Computed values

According to PBEsol, tetragonal Ti3Ga intermetallic (space group I4/mmm, #139) (+3% biaxial strain in the (001) plane, other dimensions held) has a DOS near EF (about ±0.2 eV) of 1.019 states/eV per atom, an average Fermi velocity of 2.305 10⁵ m/s, an energy relative to the unstrained structure of 22.52 meV per atom and a mean in-plane stress σ∥ (positive = tensile) of 7.752 GPa.
At the r2SCAN level, tetragonal yttrium platinum phosphide Y2Pt5P2 (space group P4/mmm, #123) (on the lattice of Y2Rh5P2) shows an average nearest-neighbor distance of 2.509 Å and an average distance from the Pt site to its first coordination shell of 2.734 Å.
At the PBEsol level, tetragonal BeNa2GeO4 (space group I-4, #82) (on the lattice of BeAg2GeO4) shows a polycrystalline shear modulus in the Voigt-Reuss-Hill approximation of 43.32 GPa, an E_VRH of 110.3 GPa, a C11 of 153.8 GPa, a C12 of 46.98 GPa and a C13 of 64.78 GPa.
At the HSE06 level, monoclinic lanthanum aluminum titanium oxide LaAlTiO5 (space group C2/c, #15) (-1.5% biaxial strain in the (001) plane) shows an electron band mass of 3.39 m_0.
According to PBEsol, tetragonal PtIr4Al5 intermetallic (space group P4/m, #83) has a volume of 13.6 Å3/atom.
According to PBEsol, cubic TiGa12 intermetallic (space group Im-3, #204) has a bulk modulus K of 75 GPa.
According to BEEF-vdW, tetragonal InTe (+1.6% uniaxial strain along [001]) (remark: doubtful: the gap is so narrow that the bands may be crossed or inverted) has a calculated energy gap of 0.10 eV. In experiments on unstrained InTe (I4/mcm), the band gap is 0.22 eV (polycrystal, optical absorption).
At the PET-OMat-S (machine-learned potential) level, Sc2V3Cu (space group R-3m) shows an E_f of 0.09 eV/atom.
According to r2SCAN, tetragonal NbRh2Zn intermetallic (space group I4/mmm, #139) has a volume of 14.6 Å3/atom.
According to HSE06, Ca3GeO5 (space group P-43m) (-1.5% biaxial strain in the (001) plane) has an electron band mass of 0.42 m_0.
According to LAK, AlB2-type NbB2 (+4.5% shear strain between [11-20] and [0001]) has a R at 589 nm of 70.34 %, an index of refraction at 589 nm of 2.058, an extinction coefficient at 589 nm of 4.290, an index of refraction at 193 nm of 2.430 and an extinction coefficient at 193 nm of 1.914.
According to PET-OMAD-S (machine-learned potential), orthorhombic Hf2AuAg intermetallic (space group Pmma, #51) has a bulk modulus K of 135 GPa.
According to r2SCAN, rhombohedral Ti3MoSi4C8 (space group R3m, #160) (at 6 GPa) has a volume of 11.4 Å3/atom.
According to HSE06, monoclinic indium iron gallium fluoride InFeGaF6 (space group C2, #5) (spins up-up-down-down) has a calculated energy gap of 3.56 eV.
At the LDA level, tetragonal potassium lithium scandium bromide K2LiScBr6 (space group I4/m, #87) shows a volume of 26.8 Å3/atom.
According to HSEsol, RhIn2 (space group Fm-3m) has a calculated energy gap of 0.00 eV.